DFT results

When ClO3F in R3m is calculated with hybrid DFT (HSE06), the calculated E_g^dir is 6.94 eV.
We ran DFT (r2SCAN) on MgS2 in Pnma and found that its calculated E_g^dir is 1.83 eV.
When Rb2Bi2Cl5F3 in Amm2 is calculated with hybrid DFT (HSE06), the calculated E_g^dir is 5.03 eV.
When wolframite-type ScTaO4 is calculated with hybrid DFT (HSE06), the calculated E_g^dir is 5.83 eV.
We ran r²SCAN+rVV10 on ordered CsBr0.5Cl2.5 in Pmc21 and found that its calculated E_g^dir is 2.77 eV.
We ran PBE0 on CsSbAsF7 in P1 and found that its calculated E_g^dir is 6.82 eV and its density is 3.78 g/cc.
When ordered NaGa0.5Al0.5SiO4 in P21 is calculated with hybrid DFT (HSE06), the calculated E_g^dir is 6.02 eV.
When Rb2LiAlF6 in P-3m1 is calculated with DFT (r2SCAN), the calculated E_g^dir is 8.14 eV.
When Zr2PNI2 in P21/m is calculated with hybrid DFT (HSE06), the calculated E_g^dir is 1.21 eV.
When Mg2NBr in Pmc21 (no spin) is calculated with DFT (r2SCAN), the calculated E_g^dir is 2.30 eV.
When double perovskite Rb2NaInF6 is calculated with hybrid DFT (HSE06), the calculated E_g^dir is 7.80 eV.
When Cs4(N3)3I in Im-3 is calculated with DFT (PBEsol), the calculated E_g^dir is 4.19 eV.
When BaSrTi2O6 in Fm-3m is calculated with hybrid DFT (HSE06), the calculated E_g^dir is 3.27 eV. As measured, BaSrTi2O6 (alloy, Pm-3m) has a smallest direct gap of 3.96 eV (film, optical transmittance).
We ran hybrid DFT (HSE06) on 2H-CdI2 and found that its calculated E_g^dir is 3.58 eV. In the lab, CdI2 (P63mc) shows a smallest direct gap of 3.8 eV (at an unstated temperature, by optical reflectivity, on a single crystal).
When LiSrAlP2 in P3m1 is calculated with hybrid DFT (HSE06), the calculated E_g^dir is 1.61 eV.
When Cs3Au3Se4 in C2/m is calculated with hybrid DFT (HSE06), the calculated E_g^dir is 1.64 eV.
We ran hybrid DFT (HSE06) on half-Heusler LiMgSb in F-43m and found that its calculated E_g^dir is 2.47 eV.
We ran hybrid DFT (HSE06) on CrSeBr in Amm2 and found that its calculated E_g^dir is 1.24 eV.
We ran DFT (r2SCAN) on ZnBeSi4O10 in P2 and found that its calculated E_g^dir is 5.69 eV.
We ran hybrid DFT (HSE06) on NaTl2ScF6 in Fm-3m and found that its calculated E_g^dir is 5.72 eV.
When CaSiHF7 in Cm is calculated with hybrid DFT (HSE06), the calculated E_g^dir is 9.73 eV.
We ran hybrid DFT (HSE06) on Zn5Sb2Br4 in P31m and found that its calculated E_g^dir is 1.93 eV.
When KAsP2S6 in P21 is calculated with hybrid DFT (HSE06), the calculated E_g^dir is 2.91 eV.
When RbAlSi2Te6 in P1 is calculated with hybrid DFT (HSE06), the calculated E_g^dir is 2.35 eV.
We ran DFT (r2SCAN) on Zn2PF in I-42d and found that its calculated E_g^dir is 1.40 eV.
We ran hybrid DFT (HSE06) on Li3FeF6 in R-3 and found that its calculated E_g^dir is 5.44 eV and its density is 3.11 g/cc.
We ran hybrid DFT (HSE06) on Mg2Hg3(AsO4)2 in P-1 and found that its calculated E_g^dir is 2.78 eV.
We ran hybrid DFT (HSE06) on Cs2TeI4 in P4/mmm and found that its calculated E_g^dir is 1.98 eV.
When Na2SiS3 in Cmc21 is calculated with hybrid DFT (HSE06), the calculated E_g^dir is 4.29 eV.
We ran hybrid DFT (HSE06) on HgPdCl6 in R-3c and found that its calculated E_g^dir is 1.98 eV.
When Al2Te5 in C2/m is calculated with hybrid DFT (HSE06), the calculated E_g^dir is 1.75 eV.
We ran hybrid DFT (HSE06) on Li2CaNH in P3m1 and found that its calculated E_g^dir is 3.10 eV.